First-principles data

formula; symmetry; system; theory; volume [Å³/atom]; expt.
KMgBiI6; P312; +1% biaxial strain in the (0001) plane; PBEsol; 43.2; -
MoW5; C2/m; +1.2% biaxial strain parallel to (100); r2SCAN; 16.2; -
bcc SF6; -; under an applied pressure of 4 GPa; PET-OMAD-S+D3(BJ) (machine-learned potential); 11.9; SF6 (C2/m) at ambient pressure: volume = 12.64 Å³/atom (diffraction)
InLa5Se4; I4/m; +1% [110] uniaxial strain; PET-OMat-S (machine-learned potential); 30.0; -
TaSe2; R3m; under an applied pressure of 6 GPa; vdW-DF-C09; 19.8; TaSe2 (P63/mmc) at ambient pressure: volume = 21.75 Å³/atom (diffraction)
cubic TiBaO3; -; -; HSE06; 12.6; volume = 12.86 Å³/atom (diffraction)
AlZnRhIr; P-43m; -; r2SCAN; 13.3; -
Ni8MoV; P4/m; -; PET-OMat-S (machine-learned potential); 11.4; -